DFT results

Task: estimate the hybrid DFT (HSE06) result for Zn_Ti in 1T-TiS2 (space group P-3m1) (1 in 9) (remark: doubtful: it includes the strain energy of another functional's geometry).
Answer: substitutional energy 5.53 eV

Task: estimate the DFT (r2SCAN) result for Vac_W× (site 4 of 4) in W5Mo7 (space group P2/m) (24-atom cell, Mo-rich).
Answer: energy of formation 3.40 eV

Task: estimate the rev-vdW-DF2+SOC result for NpAl3 (space group Pm-3m).
Answer: calculated E_gap (HOMO-LUMO) 0.000 eV

Q: What does DFT (r2SCAN) give for Pt_Ni (next to 2 Cr, 2 Fe and 8 Ni) in CrFeNi6 (space group P4/mmm) (1 in 24)?
A: The substitutional energy is -0.49 eV.

Task: estimate the PET-OMAD-S (machine-learned potential) result for Bi_Si (site 4 of 6) in Si8CGe7 (space group Pmm2) (1 in 16).
Answer: substitutional energy 1.51 eV

Q: What does PET-OMAD-S (machine-learned potential) give for ordered PbS0.25Te0.625Se0.125 (space group P2/m)?
A: The Voigt–Reuss–Hill shear modulus is 20.67 GPa, the VRH-averaged elastic modulus E is 53.63 GPa, the max. Γ phonon freq. (computed cell) is 179.9 cm^-1, the ΔE_mix vs. R-3m Pb4SSe3 and R-3m Pb4STe3 is 2.695 meV per atom, the VRH Poisson's ratio is 0.297 and the longitudinal wave speed cL in a polycrystal is 2.950 km/s.

Task: estimate the BEEF-vdW result for Mn_Rh in InRhF6 (space group R-3) (1 in 4).
Answer: largest local spin magnetic moment μ_spin 3.767 μ_B

Task: estimate the PET-OMat-S (machine-learned potential) result for ordered Hf0.5Ti0.5WO4 (space group Immm) (remark: doubtful: it relaxed to a cell whose proportions differ from the given one's by over 8%).
Answer: wavenumber of the lowest-lying optical phonon at the Brillouin zone centre (negative if imaginary) -349.1 cm^-1

Task: estimate the DFT (PBEsol) result for C14 TaCo2 (space group P63/mmc).
Answer: density of states within about 0.4 eV of the Fermi energy 1.414 states/eV per atom, largest local spin magnetic moment μ_spin 0.000 μ_B and spin polarization P close to the Fermi level -0.21 %

Task: estimate the DFT (r2SCAN) result for a neutral Mn vacancy in RbMnP (space group P4/nmm) (24-atom cell).
Answer: density of states within about 0.4 eV of the Fermi energy 0.456 states/eV per atom, spin polarization P close to the Fermi level -7.78 %, net magnetic moment of the simulation cell (spin only) 12.71 μ_B and largest local spin magnetic moment μ_spin 2.860 μ_B

Q: What does MS-PBEl give for Sr2AgSn5 (space group I4mm)?
A: The density of states within about 0.4 eV of the Fermi energy is 0.405 states/eV per atom.

Task: estimate the DFT (r2SCAN) result for SeO2 (space group P41212).
Answer: atomic volume 14.4 Å3/atom
In the lab, SeO2 (P42/mbc) shows a volume of 14.58 Å³/atom (139 K, diffraction).